compound, space group, theory, remark, result, measured
calcite CaCO3, R-3c, r2SCANh, -, unit cell dimension a 4.993 Å; cell length c 16.964 Å, "a = 5.018, c = 17.141 Å (calcite, natural red vein calcite, minor impurities)"
cubic thallium manganese trichloride, -, DFT (LDA), -, V/N 22.3 Å3/atom, -
CuHg(SeO3)2, P21/c, B3LYP, it relaxed far from the starting structure, local spin moment on Cu 0.72 μ_B, -
rubidium metaborate, R-3c, HSEsol, -, V/N 15.8 Å3/atom, "volume 16.12 Å³/atom (293 K, diffraction)"